Simulation summary

At the DFT (PBEsol) level, GeN$_{4}$Sn$_{2}$ (Pm) (remark: doubtful: it includes the strain energy of another functional's geometry) shows a heat of formation of 0.15 eV/atom.
According to r2SCAN meta-GGA, GePdPt$_{3}$Si$_{3}$ (Pm) (biaxially strained by +1.6% in the (001) plane) has a calculated band gap of 0.00 eV.
At the r2SCAN meta-GGA level, a sheet of Al2SeS (+1% biaxial strain in its plane) shows an electron affinity of 3.86 eV.
At the DFT-LDA level, Fe$_{4}$Ni$_{7}$Pt$_{5}$ (P$\bar{4}$m2) (+4.5% shear deformation between [100] and [001]) shows a density of electronic states g(E) within roughly 0.4 eV on either side of the Fermi level of 0.959 states/eV per atom, a spin polarisation in the vicinity of the Fermi level of -48.05 % and a largest atomic spin magnetic moment of 2.923 μ_B.
At the PET-OMat-S (machine-learned potential) level, Co$_{4}$Cu$_{2}$NiRu (P2/m) shows a V/N of 11.6 Å3/atom.
According to DFT (PBE), WReS3Se (P3m1) has a density of electronic states g(E) within roughly 0.4 eV on either side of the Fermi level of 0.406 states/eV per atom.
According to DFT (PBEsol), Cs2MgH2F2 (I4/mmm) (-3% uniaxial strain along [001]) has a V/N of 18.1 Å3/atom.
At the r2SCAN meta-GGA level, MoSi$_{8}$TiZr$_{2}$ (Amm2) shows a V/N of 15.4 Å3/atom.
At the DFT (PBE) level, CoNiRuSi$_{6}$ (P3m1) (uniaxial ε_[1$\bar{1}$00] = +2%, ε$_{⊥}$ = 0) shows a density of electronic states g(E) within roughly 0.2 eV on either side of the Fermi level of 0.357 states/eV per atom.
At the PET-OMat-S (machine-learned potential) level, TiVO4 (Imm2) shows a V/N of 11.7 Å3/atom.
According to HSE06@PBE, a free-standing 2D crystal of Hf$_{3}$S$_{4}$Se$_{2}$ (-1.5% equibiaxial in-plane strain) has a calculated direct gap E$_{g}$,dir of 1.831 eV.
According to GFN1-xTB (tight binding), a free-standing 2D crystal of NbS$_{2}$ (remark: without LO-TO splitting) has a maximum zone-center phonon frequency (no LO-TO splitting) of 348 cm⁻¹.
At the DFT (PBE) level, SrAl2HfO6 (Imm2) (+0.8% biaxial strain in the (001) plane) shows a distance from strontium to the furthest atom in its first coordination sphere of 2.522 Å and an out-of-plane strain normal to (001) of -0.433 %.
At the DFT (PBE) level, Sn3Se2Te (P-3m1) shows a Voigt–Reuss–Hill shear modulus of 28.07 GPa, a VRH Young's modulus of 69.86 GPa, a C11 of 81.14 GPa, a C12 of 22.44 GPa, a C13 of 33.74 GPa and a C33 of 68.10 GPa.
According to Stillinger-Weber (force field), Hg$_{2}$STe (P$\bar{4}$m2) (+0.5% uniaxial deformation along [001]) has a ΔE vs. the undeformed cell of 0.074 meV/atom and a longitudinal stress in uniaxial tension (+) or compression (−) of 0.164 GPa.
According to r2SCAN meta-GGA, Ga$_{4}$Na$_{9}$ (Cmcm) (under 2 GPa) has a V/N of 23.5 Å3/atom.
According to DFT (PBEsol), AlN$_{4}$Sc$_{3}$ (Pmmm) has a calculated band gap of 0.20 eV.
According to DFT (PBE), CaTe (F$\bar{4}$3m) has a V/N of 44.3 Å3/atom. Measurements on CaTe (Fm-3m) find a volume of 31.93 Å³/atom (diffraction).
At the PET-MAD-S 1.6 (machine-learned potential) level, MgO$_{4}$Se (Cmcm) (biaxially strained by +1.5% in the (001) plane) shows a V/N of 12.4 Å3/atom.
At the TPSS level, GaAlNAs (Cm) (Cm order with 50% unlike pairs) shows a density of electronic states g(E) within roughly 0.4 eV on either side of the Fermi level of 0.052 states/eV per atom.
At the MACE-MPA-0 (machine-learned potential) level, NbO$_{8}$SnZr$_{2}$ (Amm2) shows a heat of formation of -2.81 eV/atom.
According to PBEsol+D3(BJ), CaH$_{4}$Sr (Pmn2$_{1}$) has a harmonic average of the effective mass of holes over crystal directions of 2.376 m₀.
At the r2SCAN meta-GGA level, HfO$_{8}$Ti$_{2}$W (Imm2) shows a density of electronic states g(E) within roughly 0.4 eV on either side of the Fermi level of 0.281 states/eV per atom, a spin polarisation in the vicinity of the Fermi level of 74.34 % and a largest atomic spin magnetic moment of 1.110 μ_B.
At the MACE-MPA-0 (machine-learned potential) level, B$_{2}$InP$_{3}$ (Imm2) shows a heat of formation of -0.04 eV/atom.